Simulation summary

formula & symmetry & case & method & result & experiment \\
\hline
Y$_{0.133}$In$_{0.867}$N & P6$_{3}$mc, No. 186 & configurationally random alloy & HSE06 & calculated band gap including spin-orbit coupling 1.17 eV & - \\
β-Si3N4 & P63/m & - & r²SCAN & formation energy from the elements -1.28 eV per atom & formation enthalpy -828 kJ/mol (powder, 298.15 K, fluorine combustion calorimetry) \\
Mn2AlCr3Se8 & R-3m & (01-12) surface, ending in half a plane of Mn over 2 Se and AlCr and, on the other side, ending in half a plane of Mn over 2 Se and 2 Cr & r²SCAN & surface energy averaged over both terminations 0.64 J m⁻²; energy of occupied surface states above the valence band maximum 0.42 eV; mean tensile surface stress averaged over in-plane directions 0.5 N/m & - \\
zircon-type yttrium chromate(V) & - & (100) surface, terminated by O over YCrO$_{2}$ & r²SCAN & specific surface energy 0.59 J m⁻² & - \\
BaSe & Pm-3m & (211) surface, ending in half a plane of BaSe over BaSe, from the bulk band edges & r2SCAN+rVV10 & ionization energy 4.06 eV & BaSe (cubic, Fm-3m): ionisation energy 4.7 eV (298 K, photoelectric threshold) \\
monoclinic Ac$_{3}$Si$_{2}$S$_{8}$I & C2/c, No. 15 & point defect S$_{\mathrm{I}}$, at the defect's most favorable μ limit & r2SCAN+rVV10 with HSE06 band edges & defect formation energy ΔH$_{D}$,q (q = +3, E$_{F}$ = E$_{V}$) -0.43 eV; defect formation energy ΔH$_{D}$,q (q = +2, E$_{F}$ = E$_{V}$) -0.40 eV; defect formation energy ΔH$_{D}$,q (q = +1, E$_{F}$ = E$_{V}$) -0.70 eV; defect formation energy ΔH$_{D}$,q (q = 0, E$_{F}$ = E$_{V}$) 1.07 eV; defect formation energy ΔH$_{D}$,q (q = -1, E$_{F}$ = E$_{V}$) 2.17 eV & - \\
CuAuGa2O4 & P-6m2 & N on O's site, site 2h at 1/3 2/3 0.32, in the growth that favours it most & r2SCAN with HSE06 band edges & ΔH$_{f}$ (E$_{F}$ = E$_{VBM}$ + E$_{g}$/2) 2.87 eV & - \\
(101) tetragonal YMnRuGe$_{2}$ surface & I$\bar{4}$m2, No. 119 & terminated by a half layer of Y over Ru & r²SCAN & work function Φ 3.61 eV & - \\